When Ru3Al (Immm, #71) is calculated with SevenNet-l3i5 (machine-learned potential) (remark: doubtful: it relaxed to a cell whose proportions differ from the given one's by over 8%), the cell volume per atom is 13.8 A^3/atom. We ran r2SCAN+D3(BJ)-ATM on YScNb2O8 (P2, #3) and found that its cell volume per atom is 11.8 A^3/atom. Measurements on TiO (Fm-3m) find a volume of 9.11 Å³/atom (diffraction). We ran PBE on epsilon-TiO and found that its cell volume per atom is 10.5 A^3/atom. We ran PBEsol on Sn3Ge2C3 (Cmm2, #35) and found that its cell volume per atom is 18.2 A^3/atom. In the lab, ZnO (P63mc) shows a volume of 11.90 Å³/atom (293 K, diffraction). We ran PBEsol on ZnO (P42/mnm, #136) and found that its cell volume per atom is 12.4 A^3/atom. When zinc-blende AlP (F-43m) is calculated with PBE, the cell volume per atom is 20.9 A^3/atom. When Hf3ZrSSe7 (Cm, #8) is calculated with PET-MAD-S 1.6+D3(BJ) (machine-learned potential), the cell volume per atom is 24.9 A^3/atom. We ran PBE+D3(BJ) on NaGeI3 (P21/m, #11) and found that its cell volume per atom is 36.0 A^3/atom. We ran MACE-MPA-0 (machine-learned potential) on L10 AuAg (P4/mmm, #123) and found that its cell volume per atom is 18.0 A^3/atom. We ran PBEsol+D3(BJ) on GaAlO3 (R3c, #161) and found that its cell volume per atom is 9.2 A^3/atom. We ran r2SCAN on Ba2Sr2HfNbTi2O12 (P-4m2, #115) and found that its cell volume per atom is 13.2 A^3/atom. As measured, SnO2 (P42/mnm) has a volume of 11.91 Å³/atom (diffraction). When SnO2 (P3221, #154) is calculated with SevenNet-0+D3(BJ) (machine-learned potential), the cell volume per atom is 15.8 A^3/atom.